Simulation summary

α-molybdic oxide in Pnma, Fe substitutional on Mo, dopant: Fe, 6.25%; EV93 (remark: doubtful: the cells may differ in a second way, such as a distortion that only some of them made, so their differences needn't come from the stated change); calculated widest DOS gap near the Fermi level EF: 0.474 eV; calculated HOMO-LUMO energy gap ΔEHL: 0.474 eV [measured: undoped MoO3 (orthorhombic layered, Pnma): band gap = 3.0 eV]
fergusonite lutetium orthoniobate; B3PW91; calculated widest DOS gap near the Fermi level EF: 5.536 eV; calculated HOMO-LUMO energy gap ΔEHL: 5.536 eV
Na2ThAg2Se4 in C2/m, Cd substitutional on Na, site fraction 1/8; PBEsol; calculated widest DOS gap near the Fermi level EF: 0.415 eV; calculated HOMO-LUMO energy gap ΔEHL: 0.000 eV
GaAl4P4As in R3m, neutral As on the Ga site, 70 atoms per supercell; PBEsol; calculated widest DOS gap near the Fermi level EF: 0.592 eV; calculated HOMO-LUMO energy gap ΔEHL: 0.443 eV
kesterite Cu2ZnSnSe4 in I-4, S substituting for Se, 1 in 20; HSE06; calculated widest DOS gap near the Fermi level EF: 0.897 eV; calculated HOMO-LUMO energy gap ΔEHL: 0.897 eV [measured: undoped Cu2ZnSnSe4 (kesterite, I-4): band gap = 1.05 eV (direct, at zone centre, diffuse reflectance and transmission)]
SnPt2S4Se2 in P3m1, neutral S monovacancy (site 4 of 4), 36 atoms per supercell; HSE06+D3; calculated widest DOS gap near the Fermi level EF: 0.549 eV; calculated HOMO-LUMO energy gap ΔEHL: 0.549 eV
AgGaTe2 in I-42d, P substituting for Ga, 1 in 8; PBEsol+D3(BJ); calculated widest DOS gap near the Fermi level EF: 0.365 eV; calculated HOMO-LUMO energy gap ΔEHL: 0.365 eV [measured: undoped AgGaTe2 (chalcopyrite, I-42d): band gap = 1.32 eV (direct)]
RbYIn2Cl6 in R3, neutral Cl monovacancy (site 2 of 2), 30 atoms per supercell; HSEsol; calculated widest DOS gap near the Fermi level EF: 2.662 eV; calculated HOMO-LUMO energy gap ΔEHL: 1.086 eV; total magnetization of the cell: 1 μ_B; highest spin moment of any atom: 0.206 μ_B
ZnAl2O4 spinel in Fd-3m, Bi substituting for Al, 1 in 8; DD-RSH-CAM; calculated widest DOS gap near the Fermi level EF: 4.943 eV; calculated HOMO-LUMO energy gap ΔEHL: 4.943 eV
LaBiO3 in R-3, neutral Bi on the La site, 30 atoms per supercell; HSE06; calculated widest DOS gap near the Fermi level EF: 3.696 eV; calculated HOMO-LUMO energy gap ΔEHL: 3.696 eV
Ga3Al4N7 in R3m, P substituting for N (site 7 of 7), 3.57% P; HISS; calculated widest DOS gap near the Fermi level EF: 3.006 eV; calculated HOMO-LUMO energy gap ΔEHL: 3.006 eV
Mg2Ga2S5 in P-3m1, neutral Ga monovacancy, 36 atoms per supercell; HSE06+D3(BJ); calculated widest DOS gap near the Fermi level EF: 1.248 eV; calculated HOMO-LUMO energy gap ΔEHL: 1.248 eV; total magnetization of the cell: 3 μ_B; highest spin moment of any atom: 1.345 μ_B
RbCrC2O6 in R-3; evGW0@r2SCAN; calculated widest DOS gap near the Fermi level EF: 5.908 eV; calculated HOMO-LUMO energy gap ΔEHL: 5.908 eV
ZnBi2MnO6 in R3, neutral Zn on the Bi site (site 1 of 2), 30 atoms per supercell; HSE06; calculated widest DOS gap near the Fermi level EF: 1.236 eV; calculated HOMO-LUMO energy gap ΔEHL: 1.236 eV; total magnetization of the cell: 8 μ_B; highest spin moment of any atom: 2.804 μ_B
In2Ga5As6Sb in Cm; HSE06; calculated widest DOS gap near the Fermi level EF: 0.320 eV; calculated HOMO-LUMO energy gap ΔEHL: 0.320 eV
Sc2In3Ga3N8 in P3m1; HSE06; calculated widest DOS gap near the Fermi level EF: 1.643 eV; calculated HOMO-LUMO energy gap ΔEHL: 1.643 eV
In2GaP2As in Pm, neutral Ga monovacancy (next to 1 As and 3 P), 24 atoms per supercell; r2SCAN+D3(BJ); calculated widest DOS gap near the Fermi level EF: 0.781 eV; calculated HOMO-LUMO energy gap ΔEHL: 0.000 eV
Rb2HfF6 in P-3m1, Na substituting for Rb, 1 in 6; r2SCAN0; calculated widest DOS gap near the Fermi level EF: 10.63 eV; calculated HOMO-LUMO energy gap ΔEHL: 10.63 eV
2H-SnS2 in P-3m1, Si substituting for Sn, 5.56% Si; HSE06; calculated widest DOS gap near the Fermi level EF: 2.345 eV; calculated HOMO-LUMO energy gap ΔEHL: 2.345 eV [measured: undoped SnS2 (hexagonal, P-3m1): band gap = 2.3 eV]
MgCd2SeTe2 in C2, S substitutional on Se, site fraction 1/4; mBEEF; calculated widest DOS gap near the Fermi level EF: 0.961 eV; calculated HOMO-LUMO energy gap ΔEHL: 0.961 eV
Sn3Br2I4 in P-3m1, Se substituting for Br, 25% Se; DD-r2SCANH (remark: doubtful: the moment doesn't fit the electron count, so bands are partly filled on this k-mesh); calculated widest DOS gap near the Fermi level EF: 1.131 eV; calculated HOMO-LUMO energy gap ΔEHL: 0.000 eV; total magnetization of the cell: 0.555 μ_B; highest spin moment of any atom: 0.183 μ_B
InGaAlAs3 in C2, Bi substitutional on As (next to 1 Al, 1 Ga and 2 In), site fraction 1/18; r2SCAN; calculated widest DOS gap near the Fermi level EF: 0.742 eV; calculated HOMO-LUMO energy gap ΔEHL: 0.742 eV
WMo3S4Se4 in Pmm2, P substitutional on Se (next to 3 Mo), site fraction 1/8; rVV10; calculated widest DOS gap near the Fermi level EF: 0.440 eV; calculated HOMO-LUMO energy gap ΔEHL: 0.000 eV
TiSn2PtS8 in P-3m1; HSE06+D3(BJ); calculated widest DOS gap near the Fermi level EF: 0.957 eV; calculated HOMO-LUMO energy gap ΔEHL: 0.957 eV
TeSe2, nanosheet; SCAN+rVV10; calculated widest DOS gap near the Fermi level EF: 0.621 eV; calculated HOMO-LUMO energy gap ΔEHL: 0.621 eV
potassium iododichloride in R-3m; rVV10; calculated widest DOS gap near the Fermi level EF: 1.879 eV; calculated HOMO-LUMO energy gap ΔEHL: 1.879 eV
Cd2Zn3SSe4 in C2, neutral Zn on the Cd site, 40 atoms per supercell; SG4; calculated widest DOS gap near the Fermi level EF: 0.937 eV; calculated HOMO-LUMO energy gap ΔEHL: 0.937 eV
Ga2Al2P3Sb in Pm, Zn substitutional on Ga (next to 3 P and 1 Sb), site fraction 1/8; PBEsol+D3(BJ); calculated widest DOS gap near the Fermi level EF: 0.305 eV; calculated HOMO-LUMO energy gap ΔEHL: 0.000 eV
BaLa2S4 in I-42d, K substitutional on Ba, site fraction 1/4; PBEsol (remark: doubtful: the moment doesn't fit the electron count, so bands are partly filled on this k-mesh); calculated widest DOS gap near the Fermi level EF: 1.951 eV; calculated HOMO-LUMO energy gap ΔEHL: 0.000 eV
scandium orthoaluminate perovskite, Hf substitutional on Al, site fraction 1/8; HSE06; calculated widest DOS gap near the Fermi level EF: 4.944 eV; calculated HOMO-LUMO energy gap ΔEHL: 1.122 eV; total magnetization of the cell: 1 μ_B
Cu3NbS3Se in R3m, P substitutional on Se, site fraction 1/4; HSE06; calculated widest DOS gap near the Fermi level EF: 2.224 eV; calculated HOMO-LUMO energy gap ΔEHL: 0.000 eV
In5AlAs6 in P31m, neutral In monovacancy (site 1 of 2), 36 atoms per supercell; DD-RSH-CAM (remark: doubtful: the step to a band edge, which was taken from another method's bands, may not hold here); calculated widest DOS gap near the Fermi level EF: 0.313 eV